DFT results

When scheelite-type calcium selenate is calculated with revTPSS, the computed band gap is 3.91 eV. We ran B3PW91 on ordered Mg<sub>0.5</sub>Cd<sub>0.5</sub>Se (space group Pmn2<sub>1</sub>) and found that its computed band gap is 2.26 eV. When CrTe2 (space group Pa-3) is calculated with GGA-PBEsol, the computed band gap is 0.00 eV. When SrN<sub>6</sub> (space group Fddd) (at a pressure of 7.5 GPa) is calculated with HSE, the computed band gap is 5.00 eV. We ran r²SCAN on Na<sub>2</sub>ZnSiSe<sub>4</sub> (space group I-4) and found that its computed band gap is 2.87 eV. When monteponite (cadmium oxide) (-2.4% uniaxial deformation along [001], cell otherwise fixed) is calculated with r2SCAN-L, the computed band gap is 0.00 eV. In experiments on unstrained CdO (Fm-3m), the optical gap is 2.3 eV. We ran HSEsol on Sc<sub>2</sub>ZnAl (space group P4/mmm) ((110) plane strained biaxially by +1%) and found that its computed band gap is 0.00 eV. We ran DFT-LDA on Rb<sub>2</sub>Te<sub>5</sub> (space group C2/m) and found that its computed band gap is 0.00 eV. We ran GGA-PBEsol on SnGe<sub>2</sub>STe<sub>2</sub> (space group P3m1) (at a pressure of 4 GPa) (remark: doubtful: the gap is so narrow that the bands may be crossed or inverted) and found that its computed band gap is 0.09 eV. We ran DD-RSH-CAM on ThNF (space group R-3m) (+1.5% biaxial strain in the (0001) plane) and found that its computed band gap is 4.26 eV. As measured, unstrained ThNF (R-3m) has a band gap of 3.0 eV (approximate experimental value). When KLiCdSe<sub>2</sub> (space group I-4m2) is calculated with HSE, the computed band gap is 2.36 eV. We ran PBEsol+SOC on LaCo<sub>2</sub>Ge<sub>2</sub> (space group I4/mmm) and found that its computed band gap is 0.00 eV. When RhP (space group Cmcm) is calculated with HSE, the computed band gap is 0.00 eV. Experimentally, RhP (phase not stated) has a band gap of 0 eV (a metal, no gap). We ran r²SCAN on CdIn2SiO6 (space group R3) (+2.25% biaxial strain in the (0001) plane, other dimensions held) and found that its computed band gap is 1.70 eV. We ran GGA-PBEsol on Cu<sub>2</sub>SiTeS<sub>2</sub> (space group Cc) and found that its computed band gap is 0.00 eV. When ordered PbSnSeTe<sub>0.5</sub>S<sub>0.5</sub> (space group Cm) (ε_[010] = -0.8%, uniaxial) is calculated with HSE, the computed band gap is 0.51 eV. When Cu<sub>2</sub>CdPbS<sub>2</sub>Se<sub>2</sub> (space group Fmm2) is calculated with HISS (remark: doubtful), the computed band gap is 0.65 eV. We ran r²SCAN on MgPb<sub>4</sub>S<sub>5</sub> (space group R3m) and found that its computed band gap is 1.03 eV. We ran HISS+SOC on AuGeAs<sub>2</sub> (space group C2/m) (at a pressure of 20 GPa) and found that its computed band gap is 0.00 eV. We ran PBEsol+DMFT on LaRh<sub>2</sub>Si<sub>2</sub>N (space group I4/mmm) ((100) plane strained biaxially by +1.5%) and found that its computed band gap is 0.00 eV. We ran DD-RSH-CAM on CsKH2O2 (space group P1) and found that its computed band gap is 7.62 eV. When ordered KLiSe<sub>0.5</sub>Te<sub>0.5</sub> (space group P4mm) (ε_[110] = -1.2%, uniaxial) is calculated with mBEEF, the computed band gap is 3.34 eV. When BaMgAg<sub>2</sub>Si (space group I-4m2) (in the unit cell of BaMgAg<sub>2</sub>Al) is calculated with GGA-PBEsol, the computed band gap is 0.00 eV. We ran HSE12s on AgTl<sub>2</sub>AsTe<sub>2</sub> (space group I-4m2) and found that its computed band gap is 0.00 eV. When tin sesquioxide (space group R-3) ((0001) plane strained biaxially by -1.2%) is calculated with MVS, the computed band gap is 2.50 eV. When rhombohedral La<sub>2</sub>MnNiO<sub>6</sub> is calculated with WC, the computed band gap is 0.51 eV. Experimentally, La2MnNiO6 (P21/c) has an optical gap of 1.42 eV (assuming direct allowed transitions, at an unstated temperature, from a Tauc plot of absorption, on a polycrystal). We ran GGA-PBEsol on ordered Ti<sub>0.5</sub>Zr<sub>0.5</sub>Zn (space group Fm-3m) and found that its computed band gap is 0.00 eV. We ran MS-B86bl on Nb<sub>2</sub>Ni<sub>4</sub>Al<sub>3</sub>Ge<sub>3</sub> (space group I4/mmm) and found that its computed band gap is 0.00 eV. We ran HSE on LaZrN<sub>2</sub> (space group R-3m) (in the unit cell of YZrN<sub>2</sub>) and found that its computed band gap is 0.00 eV. We ran HSE on K2NiF4-type Ca2SiO4 (space group I4/mmm) (+3% biaxial strain in the (100) plane, other dimensions held) and found that its computed band gap is 6.11 eV. When ordered W<sub>0.5</sub>Mo<sub>0.5</sub>Te<sub>1.25</sub>Se<sub>0.75</sub> (space group Pm) is calculated with SOGGA, the computed band gap is 0.82 eV. We ran DFT-LDA on BaMgHg2Al2 (space group P-3m1) (on the lattice of BaMgAu2Al2) and found that its computed band gap is 0.00 eV.